Simulation summary

Formula & Space group & experiment & Method & Remark & Formation enthalpy [eV/atom] \\
\hline
rhombohedral Sr$_{2}$LaTaO$_{6}$ & R-3, no. 148 & - & AM05 & doubtful: it includes the strain energy of another functional's geometry & -3.1 \\
monoclinic ordered PdGe$_{0.5}$Si$_{0.5}$ & P2$_{1}$, no. 4 & - & SCAN & doubtful: it includes the strain energy of another functional's geometry & -0.4 \\
TeSnO4 & Cmmm & - & DFT-PBE & doubtful: it includes the strain energy of another functional's geometry & -1.2 \\
rhombohedral ordered In$_{0.8}$Ga$_{0.2}$Sb & R3m, no. 160 & - & PET-OMat-S (machine-learned potential) & - & -0.1 \\
orthorhombic CuBiOCl$_{2}$ & Cmcm, no. 63 & - & MACE-MPA-0+D3(BJ) (machine-learned potential) & - & -0.9 \\
Mo2S2SeTe & P3m1 & - & PBE+D3(BJ) & - & -0.7 \\
Heusler TiCo2Sn & Fm-3m & formation enthalpy -154 kJ/mol, or -0.398 eV/atom (powder, 298 K, high-temperature direct synthesis calorimetry) & DFT-PBEsol & - & -0.4 \\
orthorhombic ordered Ta$_{0.5}$Nb$_{0.5}$P & Imm2, no. 44 & - & SevenNet-l3i5+D3(BJ) (machine-learned potential) & - & -1.1 \\
AlInAs2 & P-3m1 & - & DFT (LDA) & - & 0.0 \\
monoclinic Na$_{2}$BeSiO$_{4}$ & Pc, no. 7 & - & DFT (r2SCAN) & doubtful: it includes the strain energy of another functional's geometry & -2.7 \\
PbHgSSe & P4/mmm & - & DFT (r2SCAN) & - & -0.4 \\
hexagonal MoNbCo$_{6}$ & P-6m2, no. 187 & - & DFT-PBEsol & - & -0.2 \\
Nb3Ti2N5 & I4/mmm & - & PET-OMat-S (machine-learned potential) & - & -1.3 \\
tetragonal Hf$_{10}$CrSb$_{5}$ & I422, no. 97 & - & DFT-PBE & - & -0.4 \\
trigonal VZrS$_{2}$Se$_{2}$ & P-3m1, no. 164 & - & WC & doubtful: it includes the strain energy of another functional's geometry & -1.1 \\
tetragonal Cs$_{2}$AuSbCl$_{6}$ & P4/mmm, no. 123 & - & PBE+D3(BJ) & doubtful: it includes the strain energy of another functional's geometry & -1.3 \\
Li3FeO3 & Pnma & - & PBE+U & - & -2.0 \\
Ti4ZnSnC2 & P-6m2 & - & PET-OMat-S (machine-learned potential) & - & -0.7 \\
SrCaS2 & R-3m & - & MACE-MPA-0 (machine-learned potential) & - & -2.1 \\
trigonal PbMoCSn & P3m1, no. 156 & - & DFT-PBE & - & 0.9 \\
trigonal Pt$_{3}$Se$_{4}$Te$_{2}$ & P3m1, no. 156 & - & DFT (LDA) & - & -0.4 \\
trigonal Bi$_{6}$TeSe$_{5}$ & P3m1, no. 156 & - & rVV10 & doubtful: it includes the strain energy of another functional's geometry & -0.3 \\
rhombohedral ordered Sc$_{0.6}$In$_{0.2}$Al$_{0.2}$N & R3m, no. 160 & - & DFT-PBE & - & -1.2 \\
trigonal ordered In$_{0.5}$Al$_{0.5}$As$_{0.5}$Sb$_{0.5}$ & P3m1, no. 156 & - & PW91 & - & -0.3 \\